First-principles data

- SrFeSO2 (P4/mmm): DFT (LDA) lattice parameter a 3.881 angstrom, c-axis length 4.454 angstrom, density ρ 5.138 g/cm³, ⟨dNN⟩ 2.158 angstrom
- WN (P63mc): r2SCAN+rVV10 (remark: doubtful) average vF 4.149 10⁵ m/s
- TiAgPt2 (P4/mmm): PET-OMat-S (machine-learned potential) modulus of rigidity (Hill average) 49.01 GPa, Young's modulus (Voigt–Reuss–Hill average) 134.4 GPa, elastic constant C11 208.9 GPa, elastic constant C12 162.0 GPa, elastic constant C13 148.2 GPa, elastic constant C33 233.4 GPa
- CuSbF2Cl2 (Pmn21): DFT-r2SCAN (remark: doubtful: it includes the strain energy of another functional's geometry) ΔHf -1.35 eV atom⁻¹
- GeHf2N4 (I-42d): DFT-PBEsol calculated minimum direct band gap 1.696 eV
- Hf3SiO8 (Immm): revPBE ΔHf -3.03 eV atom⁻¹
- Cd3STe2 (I-4m2), +2% equibiaxial strain in (100), other strain components zero: DFT-HSE06 calculated energy gap 1.19 eV
- WMo2ReSe8 (P-6m2), (0001) biaxial strain, ε = +1%: PBE+D3(BJ) cell volume per atom 19.8 Å³/atom
- ZnCdIn4Se8 (C2), -1% uniaxial strain along [001]: DFT-r2SCAN d_max from Se to its first coordination shell 2.651 angstrom, ⟨ε⊥⟩ 0.237 %
- HfZr3N4 (C2/m), [010] axis strained by +2.4%, remaining dimensions unchanged: SevenNet-0 (machine-learned potential) E(ε) − E(0) 8.142 meV/atom, uniaxial stress (tension positive) 8.761 GPa
- InGaSe2, two-dimensional (2D) nanosheet: DFT-PBEsol average in-plane Young's modulus Y2D 58.60 N/m
- rutile-type PdF2 (P42/mnm): PET-OMat-S (machine-learned potential) cell volume per atom 14.4 Å³/atom; vs experiment: volume = 13.87 Å³/atom (diffraction)
- Co (Fm-3m): DFT (LDA) cell volume per atom 10.0 Å³/atom; vs experiment: volume = 11.17 Å³/atom (diffraction)
- hexagonal CuSe, [0001] axis strained by +2.4%, remaining dimensions unchanged: optB88-vdW D(E) averaged from about 0.4 eV below to about 0.4 eV above EF 0.329 states/eV per atom
- MgZnSn2O6 (R3), (0001) biaxial strain, ε = -1%: DFT-PBE cell volume per atom 11.7 Å³/atom
- VS2 (P-3m1): PBE+D3(BJ) D(E) averaged from about 0.2 eV below to about 0.2 eV above EF 0.685 states/eV per atom, average vF 3.406 10⁵ m/s
- NaMnTi3O8 (Cm): PBE+U lattice parameter a 12.18 angstrom, lattice parameter b 3.849 angstrom, c-axis length 6.692 angstrom, cell angle beta (conventional cell) 106.6 °
- AlGa5P6 (Cm), (100) biaxial strain, ε = -1%: DFT-PBE d_max from P to its first coordination shell 2.383 angstrom, strain perpendicular to the (100) plane 0.440 %
- wurtzite CdTe (P63mc), (11-20) biaxial strain, ε = -1%: DFT-PBEsol strain perpendicular to the (11-20) plane 1.075 %
- CdHgBr4 (P-4m2), +2% biaxial strain in the (001) plane, other dimensions held: PBE+D3 E(ε) − E(0) 3.049 meV/atom, mean in-plane stress (negative in compression) 0.684 GPa
- AuAg3In3Ga (Amm2), -3% equibiaxial strain in (010), other strain components zero: PW91 D(E) averaged from about 0.2 eV below to about 0.2 eV above EF 0.316 states/eV per atom
- SnGeTe2 (P4/mmm): DFT-r2SCAN lattice parameter a 4.371 angstrom, c-axis length 6.180 angstrom, density ρ 6.279 g/cm³, ⟨dNN⟩ 3.090 angstrom, minimum distance from Te to its nearest neighbors 3.090 angstrom, d_max from Te to its first coordination shell 3.091 angstrom
- α-Y, uniaxial strain ε = +0.75% along [11-20]: DFT-r2SCAN D(E) averaged from about 0.2 eV below to about 0.2 eV above EF 1.869 states/eV per atom, average vF 2.796 10⁵ m/s, E(ε) − E(0) 0.333 meV/atom, uniaxial stress (tension positive) 0.478 GPa
- CuCoNi2 (P-6m2): DFT-PBEsol cell volume per atom 10.6 Å³/atom